{"compound": "pyrochlore Ca₂Ta₂O₇", "system": "Pt dopant on a Ca site, 1 in 8", "method": "DFT-r2SCAN", "a [Å]": 10.46, "average distance from the dopant site to its 2 nearest neighbors [Å]": 1.998, "relative change in volume per atom [%]": 0.082}
{"compound": "Ta₅Rh", "space_group": "P4/mmm", "system": "Mn dopant on a Ta site (site 2 of 3), 1 in 20", "method": "DFT-PBEsol", "substitutional energy [eV]": 0.73}
{"compound": "AlSb", "system": "Pb dopant on an Al site, 1 in 27", "method": "AM05", "remark": "doubtful: it includes the strain energy of another functional's geometry", "substitutional energy [eV]": 1.06}
{"compound": "Y₂ScRh₃", "space_group": "P4/mmm", "system": "Cd dopant on a Sc site, 1 in 4", "method": "BEEF-vdW", "substitutional energy [eV]": 1.32}
{"compound": "Ti₂Mo₈Ge₃Si₃", "space_group": "P1", "system": "neutral vacant Si site (site 2 of 2), 32-atom cell, from the pure elements", "method": "SevenNet-l3i5 (machine-learned potential)", "formation energy [eV]": 2.87}
{"compound": "SrMgZnGe₂", "space_group": "I4̄m2", "method": "PET-MAD-S 1.6 (machine-learned potential)", "stiffness matrix element C44 [GPa]": 37.38, "ν_VRH": 0.222, "polycrystalline longitudinal sound velocity [km s⁻¹]": 4.523, "transverse wave speed c_T in a polycrystalline solid [km s⁻¹]": 2.703, "elastic-constant Debye temperature T_D [K]": 319.4}
{"compound": "TlInF3", "space_group": "C2/m", "method": "r2SCAN+SOC", "remark": "doubtful: it includes the strain energy of another functional's geometry", "formation energy [eV atom⁻¹]": -2.25}
{"compound": "RhCo", "space_group": "P4mm", "method": "PBEsol+DMFT", "largest long-lived d-shell local moment in the paramagnetic state [Bohr magnetons]": 0.910, "max. instantaneous d moment [Bohr magnetons]": 1.689, "effective mass enhancement": 2.047}
{"compound": "BaSr₁₅", "space_group": "P4/mmm", "system": "neutral vacant Sr site (site 1 of 7), 32-atom cell, Sr-rich", "method": "SG4", "remark": "doubtful: it includes the strain energy of another functional's geometry", "formation energy [eV]": 1.15}
{"compound": "HfTe₃", "space_group": "P1̄", "method": "SG4", "average DOS within approximately ±0.4 eV of the Fermi level [states/eV per atom]": 0.359}
{"compound": "Hg₂SeTe(100) slab", "space_group": "Pmn2₁", "system": "6.7 Å film", "method": "DFT-r2SCAN", "conduction band minimum below the vacuum level [eV]": 4.34}
{"compound": "pyrite-type SnO2", "space_group": "Pa-3", "method": "DFT-HSE06", "calculated widest gap in the density of states around E_F [eV]": 2.656, "calculated gap between the highest occupied and lowest unoccupied levels [eV]": 2.656, "lab value": "SnO2 (P42/mnm): band gap 3.6 eV (300 K, optical)"}
{"compound": "MgCo", "space_group": "Fd3̄m", "system": "neutral vacant Co site (site 1 of 2), 24-atom cell", "method": "DFT-r2SCAN", "average DOS within approximately ±0.4 eV of the Fermi level [states/eV per atom]": 0.612, "spin polarisation near the Fermi level [%]": -44.82, "cell spin magnetic moment [Bohr magnetons]": 18.15, "highest spin magnetic moment among all atomic sites [Bohr magnetons]": 1.944}
{"compound": "Fr2KAlCl6", "space_group": "Fm-3m", "system": "(110) surface, 7.5 Å film", "method": "DFT-HSE06", "conduction band minimum below the vacuum level [eV]": 1.88}
{"compound": "Fe₄CoNiSn₆", "space_group": "Immm", "method": "optB88-vdW", "remark": "doubtful: it includes the strain energy of another functional's geometry", "formation energy [eV atom⁻¹]": 0.12}
{"compound": "Ba₈Au₂P(100) slab", "space_group": "C2/m", "system": "19.9 Å film", "method": "DFT-PBEsol", "average DOS within approximately ±0.2 eV of the Fermi level [states/eV per atom]": 1.003}
{"compound": "PbO₂", "space_group": "Pnma", "system": "Hf dopant on a Pb site, 1 in 8", "method": "WC", "remark": "doubtful: the average over energy may be far from the value at the Fermi level itself, and can even change the other way", "average DOS within approximately ±0.4 eV of the Fermi level [states/eV per atom]": 0.438}
{"compound": "Mn5PtNi6", "space_group": "Pmmm", "method": "DFT-r2SCAN", "remark": "doubtful: it relaxed to a cell whose proportions differ from the given one's by over 8%", "average DOS within approximately ±0.4 eV of the Fermi level [states/eV per atom]": 0.571, "spin polarisation near the Fermi level [%]": -41.93, "highest spin magnetic moment among all atomic sites [Bohr magnetons]": 3.808}
{"compound": "InCoSb", "space_group": "F4̄3m", "system": "Ni dopant on a Co site, 1 in 8", "method": "DFT-r2SCAN", "a [Å]": 6.155, "average distance from the dopant site to its 8 nearest neighbors [Å]": 2.683, "relative change in volume per atom [%]": 0.403}
{"compound": "Nb2WTiC4", "space_group": "R3m", "system": "neutral C vacancy (next to 6 Nb), 32-atom cell", "method": "DFT-r2SCAN", "mean radial shift ⟨Δr⟩ of the defect's first neighbours (negative if inward) [Å]": 0.051, "max. displacement of host atoms [Å]": 0.136}
{"compound": "B3 ZnO", "system": "Pt dopant on a Zn site, 1 in 16", "method": "PBEsol+U", "remark": "doubtful", "cell spin magnetic moment [Bohr magnetons]": 2.031}
{"compound": "Ru4Ni", "space_group": "Immm", "system": "(010) surface, 3.7 Å film", "method": "DFT-r2SCAN", "average DOS within approximately ±0.2 eV of the Fermi level [states/eV per atom]": 1.671}
{"compound": "InSe", "space_group": "Pmmn", "system": "Sn dopant on an In site (6-fold site), 1 in 12", "method": "DFT-HSE06", "average DOS within approximately ±0.4 eV of the Fermi level [states/eV per atom]": 0.142}
{"compound": "Ga₃Al₂P₄Sb", "space_group": "C2", "method": "DFT-HSE06", "cell volume per atom [Å^3/atom]": 21.9}
{"compound": "argyrodite Li₆PO₅Cl", "system": "neutral vacant Li site, 52-atom cell", "method": "BEEF-vdW", "cell spin magnetic moment [Bohr magnetons]": 1, "highest spin magnetic moment among all atomic sites [Bohr magnetons]": 0.627}
{"compound": "GeBiSbTe₄", "space_group": "Pm", "method": "DFT (LDA)", "remark": "doubtful: it includes the strain energy of another functional's geometry", "formation energy [eV atom⁻¹]": -0.11}
{"compound": "Mg₂La₃Ag", "space_group": "P4/mmm", "system": "Zn dopant on an Ag site, 1 in 4", "method": "v2-sregTM", "average DOS within approximately ±0.4 eV of the Fermi level [states/eV per atom]": 1.079}
{"compound": "Ge₃Te₄", "space_group": "R3̄m", "system": "two-dimensional crystal, 1 layer", "method": "BEEF-vdW", "remark": "doubtful", "energy of cleavage [J m⁻²]": 0.25}
{"compound": "NbVB", "space_group": "I4/mmm", "method": "rVV10+SOC", "stiffness matrix element C33 [GPa]": 505.4, "stiffness matrix element C44 [GPa]": 143.8, "ν_VRH": 0.263, "polycrystalline longitudinal sound velocity [km s⁻¹]": 7.635, "transverse wave speed c_T in a polycrystalline solid [km s⁻¹]": 4.333, "elastic-constant Debye temperature T_D [K]": 621.6}
{"compound": "stannite Cu₂CdSnSe₄", "system": "Ni dopant on a Cu site, 1 in 8", "method": "DFT-HSE06", "remark": "doubtful: it includes the strain energy of another functional's geometry", "substitutional energy [eV]": 0.12}
{"compound": "Zn₂CdHgTe₄", "space_group": "I4̄2m", "method": "SevenNet-0+D3(BJ) (machine-learned potential)", "incompressibility [GPa]": 46}
{"compound": "Cs2VBr6", "space_group": "Fm-3m", "system": "Te substituting for Br, 1 in 24", "method": "r2SCAN+rVV10", "cell spin magnetic moment [Bohr magnetons]": 3}